[PET-OMat-S+D3(BJ) (machine-learned potential)] GeSi₂O₆ [#21], +3.6% biaxial strain in the (100) plane: strain energy = 19.54 meV/atom, ⟨σ∥⟩ (tension positive) = 5.871 GPa
[DFT-PBE] ZrGe₃O₈ [#21], on the lattice of ZrTi3O8 (remark: doubtful): harmonic average of the effective mass of holes over crystal directions = 3.625 m0
[PET-MAD-S 1.6 (machine-learned potential)] Ti₂CN [#123], +1.6% uniaxial strain along [100], other dimensions held: strain energy = 3.706 meV/atom, longitudinal stress in uniaxial tension (+) or compression (−) = 7.392 GPa
[DFT-PBEsol] rock-salt yttrium mononitride [#225], +1.6% uniaxial strain along [110], other dimensions held: strain energy = 3.560 meV/atom, longitudinal stress in uniaxial tension (+) or compression (−) = 5.248 GPa
[rVV10] GeSb2S2Te2, sheet, +0.8% biaxial strain in its plane: lowest ω_opt(Γ) (< 0 if imaginary) = 29.23 cm-1
[DFT-r2SCAN] palladium silicide (Pd₂Si) [#194], at 4.5 GPa: atomic volume = 13.8 Å3/atom [measured: Pd2Si (P-62m) at ambient pressure: volume 13.94 Å³/atom (diffraction)]
[DFT (LDA)] NiCaGeH [#129], +0.5% biaxial strain in the (100) plane: DOS near EF (about ±0.2 eV) = 0.357 states/eV per atom
[DFT-r2SCAN] ZrVN2 [P-3m1], -4.5% biaxial strain in the (0001) plane: DOS near EF (about ±0.2 eV) = 0.528 states/eV per atom, average Fermi velocity = 3.940 10⁵ m/s
[MACE-MPA-0+D3(BJ) (machine-learned potential)] WMoS2Se2 [Pm], +3% biaxial strain in the (001) plane: atomic volume = 20.0 Å3/atom
[DFT-PBE] BiSb₃Se₂Te₄ [#44]: DOS near EF (about ±0.2 eV) = 0.599 states/eV per atom
[DFT (LDA)] Al₃Hg [#187]: lowest ω_opt(Γ) (< 0 if imaginary) = 45.29 cm-1
[DFT-r2SCAN] AlGaInSb₃ [#44] (remark: doubtful: it includes the strain energy of another functional's geometry): heat of formation = -0.23 eV per atom